Calculations on Ga2CdO4 [R3m, No. 160] with GFN1-xTB (tight binding) (remark: doubtful: the cell is unstable against strain in DFT) yield an isotropic shear modulus μ (Hill approximation) of 11.54 GPa, a polycrystalline Young's modulus (Hill) of 32.20 GPa, an elastic stiffness coefficient c11 of 112.2 GPa, an elastic stiffness coefficient c12 of 75.76 GPa, an elastic stiffness coefficient c13 of 26.73 GPa and an elastic stiffness coefficient c33 of 49.67 GPa.
Experimentally, HfSi (Pnma) has a volume of 16.97 Å³/atom (diffraction). Calculations on HfSi [Cmmm, No. 65] with MACE-MPA-0 (machine-learned potential) yield a V/N of 18 Å³ per atom.
Calculations on a 2D sheet of InSbSe3 with DFT (PBE) (remark: without LO-TO splitting) yield a highest Γ-point phonon frequency of 201 cm^-1.
With PW91, we obtain for Ru3Ag [Pm-3m, No. 221] (in the Ru3Rh lattice) a magnetic moment per atom of 0.3 Bohr magnetons per atom.